DFT-HSE06 run on CuFeS2 (I-42d, #122) finished: mean atomic volume = 18.6 A^3/atom [expt.: volume = 18.22 Å³/atom (diffraction)]
r2SCAN+rVV10 run on jamesonite Pb4FeSb6S14 finished: formation enthalpy = -0.46 eV atom⁻¹